Simulation summary

| Compound | Symmetry | Case | experiment | Functional | Remark | Result |
|---|---|---|---|---|---|---|
| monoclinic violet tungsten oxide | - | - | volume 13.13 Å³/atom (diffraction) | hybrid DFT (HSE06) | - | V/N 13.1 Å^3/atom |
| double perovskite Cs2TlAgBr6 | - | - | - | BLYP | - | ΔHf -1.07 eV atom⁻¹ |
| CdSb-type zinc monoantimonide | - | - | bulk modulus 54.75 GPa (single crystal, 300 K, Hill average of ultrasonic elastic constants) | PBE+D3 | - | compression modulus 56 GPa |
| CaWO4 (calcium tungstate) | I4_1/a, no. 88 | - | shear modulus 37.4 GPa (scheelite, single crystal, 298 K, isotropic average), Young's modulus 96 GPa, Poisson's ratio 0.29, C11 143.9 GPa (300 K, ultrasound velocities), C12 61 GPa (scheelite, single crystal, 298 K), C13 58.9 GPa (4.2 K, ultrasound velocities) | BEEF-vdW | - | isotropic modulus of rigidity 33.0 GPa; isotropic Young's modulus 85.0 GPa; isotropic Poisson's ratio 0.290; elastic tensor component C11 125 GPa; elastic tensor component C12 45.3 GPa; elastic tensor component C13 41.1 GPa |
| Ba3NiTa2O9 (barium nickel tantalate) | P-3m1, no. 164 | - | - | HSE06, corrected for spin-orbit coupling | - | ΔHf -2.93 eV atom⁻¹ |
| Rb3Sb2Br9 | P-3m1, no. 164 | - | volume 37.89 Å³/atom (diffraction) | rev-vdW-DF2 | - | V/N 36.0 Å^3/atom |
| zinc-blende InP | F-43m | - | refractive index 3.1 (approximate) | r2SCAN0 | of the electrons alone, at long wavelengths | optical index n 2.91; birefringence magnitude 0.000 |
| AlVTe2O8 | P2_1/c, no. 14 | - | a = 7.935 Å (298 K, X-ray diffraction, on the paper's own axes) | revPBE | it relaxed far from the starting structure | a-axis lattice constant 9.571 angstrom; length of lattice vector b 4.952 angstrom; lattice constant c 18.055 angstrom; lattice parameter β 110.84 ° |
| KBiSe2 | R-3m, no. 166 | - | a = 4.264, c = 23.029 Å (298 K, synchrotron powder diffraction) | r2SCAN-L | - | a-axis lattice constant 4.283 angstrom; lattice constant c 22.945 angstrom |
| Pb5S2I6 | C2/m, no. 12 | - | volume 35.26 Å³/atom (diffraction) | SCAN | - | V/N 36.8 Å^3/atom |
| B2 LuIr | Pm-3m | - | a = 3.332 Å (diffraction) | HSEsol | - | a-axis lattice constant 3.312 angstrom |
| zircon dysprosium vanadate | - | r2SCAN-optimized structure | band gap 3.65 eV (powder, diffuse reflectance) | HISS | 4f levels left out | calculated band gap 5.20 eV |